K₃BrI₂ in P-3m1, trigonal; DFT (r2SCAN); formation enthalpy -1.90 eV atom⁻¹
ZrAuGe₂ in P4/nmm, tetragonal, on the lattice of ZrCuGe2; BLYP; average DOS within approximately ±0.2 eV of the Fermi level 0.429 states/eV per atom
Cs2NaLiZn2O4 in Cm; r2SCAN+rVV10; cell volume per atom 16.0 Å³/atom
K₂LiSb in R3m, rhombohedral; DFT (PBEsol); conduction-band effective mass 0.15 m_e
RuAu₅ in Cmmm, orthorhombic; DFT (r2SCAN); lowest optical phonon frequency at Γ (imaginary shown as negative) 70.46 cm^-1
h-BN in P6₃/mmc, hexagonal, +3% shear strain between [11-20] and [1-100]; hybrid DFT (HSE06); calculated smallest valence-to-conduction band gap at the same k-point 5.936 eV [experiment: BN (hexagonal (layered), P63/mmc): smallest direct gap 6.42 eV (film, 300 K, photocurrent excitation spectroscopy)]
Sc2In2AlN5 in R-3m; PET-OMAD-S (machine-learned potential); formation enthalpy -0.97 eV atom⁻¹
Ba2Au in Fm-3m; hybrid DFT (HSE06); cell volume per atom 43.0 Å³/atom
RbCsI₂O₆ in Pm, monoclinic; DFT (PBEsol); lowest optical phonon frequency at Γ (imaginary shown as negative) 44.83 cm^-1; mean electronic dielectric constant ε_∞ 3.793; orientationally averaged refractive index in the long-wavelength limit 1.948
Mn₃ZnS₂Te₂ in R3m, rhombohedral; N12 (remark: not the ground state; doubtful: it includes the strain energy of another functional's geometry); formation enthalpy -0.03 eV atom⁻¹
SnSe₂ in Fd-3m, cubic; PET-OMat-S (machine-learned potential) (remark: doubtful: it includes the strain energy of another functional's geometry); formation enthalpy -0.33 eV atom⁻¹ [experiment: SnSe2 (P-3m1): formation enthalpy -124.7 kJ/mol, or -0.4308 eV/atom (298 K)]
Mg₂ZnP₂ in P3m1, trigonal; DFT (r2SCAN); formation enthalpy -0.64 eV atom⁻¹
MgCdPbZnSe₄ in I-4, tetragonal, +1% uniaxial strain along [110]; DFT (r2SCAN); lowest optical phonon frequency at Γ (imaginary shown as negative) 41.81 cm^-1; mean electronic dielectric constant ε_∞ 6.292; orientationally averaged refractive index in the long-wavelength limit 2.508
IrTeI in P3m1; HSE06+D3(BJ) (remark: doubtful: it relaxed to a cell whose proportions differ from the given one's by over 8%); calculated smallest valence-to-conduction band gap at the same k-point 1.386 eV; harmonic mean of the directional hole effective masses 0.355 m_e
CuSiAsO in R3m; RPA@r2SCAN; formation enthalpy -0.73 eV atom⁻¹
SrAl₂C₂ in P-3m1, trigonal, +2.4% biaxial strain in the (0001) plane; hybrid DFT (HSE06); calculated band gap 1.15 eV